Calculated properties

1. hexagonal WC (P-6m2), P_C center, 1 out of 18: GGA-PBE electronic DOS in a window of about ±0.4 eV centered on the Fermi energy 0.130 states/eV per atom
2. LaOBiS2 (P4/nmm), sheet, 2 layers: PBE+D3 electron affinity (EA) 4.62 eV
3. orthorhombic ordered PdGe0.5Si0.5(100) surface (Pmma), t_film = 9.8 Å: GGA-PBEsol (remark: doubtful: it includes the strain energy of another functional's geometry) E_surf 0.88 J/m^2
4. monoclinic Hf2ZrS2Se4 (Cm), 2D slab, 1-layer: rVV10 calculated E_gap 0.74 eV
5. trigonal GaAl2P3(11-20) surface (P3m1), t_film = 7.7 Å: HSE06@PBE ionisation energy 6.10 eV
6. wurtzite GaP(10-10) surface (P63mc), t_film = 9.9 Å: r²SCAN (remark: doubtful: it includes the strain energy of another functional's geometry) E_surf 0.78 J/m^2 [measured: GaP (F-43m): surface energy 2.6 J/m² (single crystal, (100) face, indentation bend fracture)]
7. In2Hf2O7 (C2/m): HSE06@PBE calculated E_gap 4.11 eV
8. trigonal ordered Na0.5Li2.5Sb (P3m1): DFT-LDA effective mass of electrons 0.29 m0
9. hexagonal NbVN2 (P-6): GGA-PBEsol electronic DOS in a window of about ±0.4 eV centered on the Fermi energy 0.176 states/eV per atom
10. Li2TaNbO6 (R3): DFT-LDA (remark: doubtful) effective mass of electrons 2.82 m0
11. orthorhombic Al2GaPAs2(100) surface (Imm2), t_film = 4.0 Å: HSE06@PBE electron affinity (EA) 3.40 eV
12. β-Ga2O3(100) surface (C2/m), t_film = 5.9 Å: HSE06@PBE calculated lowest direct band-gap energy E_dir 4.154 eV [measured: bulk Ga2O3 (β, C2/m): smallest direct gap 4.9 eV (ARPES)]
13. In3NP2 (P3m1), (11-20) surface, 3.9 Å film: GGA-PBEsol ionisation energy 5.50 eV
14. monoclinic Fe2SbAsS2 (Pc): GGA-PBE incompressibility 128 GPa
15. tetragonal TiCoNiAl(110) surface (P4mm), t_film = 8.3 Å: GGA-PBEsol calculated E_gap 0.00 eV
16. orthorhombic La2Co3 (Cmce): GGA-PBEsol formation energy from the elements -0.07 eV atom⁻¹
17. altaite (PbTe), (001) surface plane, t_film = 12.9 Å: CHGNet 0.3.0 (machine-learned potential) E_surf 0.08 J/m^2
18. trigonal GeSi5(11-20) surface (P3m1), H-terminated 5.9 Å slab: HSE06@PBE electron affinity (EA) 3.07 eV
19. KAu$_5$ (#191), Rb dopant on a K site, sublattice concentration 1/6: PET-MAD-S 1.6 (machine-learned potential) substitutional energy 0.22 eV
20. Heusler TiCo2Sn(110) surface (Fm-3m), t_film = 6.4 Å: r²SCAN (remark: doubtful) work function 4.40 eV
21. orthorhombic ordered Zr0.5Ti0.5O2 (Pmc21), neutral Va_O center (next to 2 Zr), 24 atoms per supercell, pure elements as reference: DFT-LDA (remark: doubtful: it includes the strain energy of another functional's geometry) energy of formation 6.70 eV
22. antiperovskite Ca3PbO (Pm-3m), P_O center, 1 out of 7: r²SCAN calculated energy gap between occupied and unoccupied states 0.000 eV
23. tetragonal Si5C(100) surface (I-4m2), H-terminated 7.1 Å slab: GGA-PBEsol z_max − z_min of the non-H nuclei in the slab 5.618 Å, shortest distance between non-H atoms 1.904 Å
24. trigonal B2AsSb(11-20) surface (P3m1), t_film = 7.1 Å: SevenNet-0+D3(BJ) (machine-learned potential) E_surf 1.16 J/m^2
25. rhombohedral GaBAs2 (R3m), Sn_Ga center, 1 out of 7: GGA-PBEsol substitutional energy 1.61 eV
26. hexagonal InS (P63/mmc), Pb_In center, 1 out of 16: PBE+D3(BJ) (remark: doubtful: the moment doesn't fit the electron count, so bands are partly filled on this k-mesh) M_tot per cell 0.556 μ_B, maximum site-projected spin moment 0.059 μ_B
27. SrCu2S2 (I4/mmm), (101) surface, 10.7 Å film: r2SCAN+D3(BJ)-ATM E_surf 0.82 J/m^2
28. γ-GaSe, 2D slab, 2-layer slab: DFT-LDA cleavage energy Ecl 0.15 J/m^2
29. tetragonal ordered ZnS0.5Se0.5 (P-4m2), Mn_Zn center, 6.25% Mn-doped: GGA-PBEsol M_tot per cell 5 μ_B, maximum site-projected spin moment 4.050 μ_B
30. orthorhombic MgGeN2 (Pna21), (100) surface, 5.6 Å film: GGA-PBE E_surf 1.47 J/m^2
31. cubic SnTe(001) surface, t_film = 12.6 Å: WC (remark: doubtful: it includes the strain energy of another functional's geometry) E_surf 0.24 J/m^2
32. wurtzite AlAs (P63mc), neutral As_Al center, 36 atoms/cell: r²SCAN calculated maximum gap around the Fermi energy 0.890 eV, calculated energy gap between occupied and unoccupied states 0.890 eV [measured: undoped AlAs (zinc blende, F-43m): band gap 2.1 eV (photoresponse of surface barrier contact)]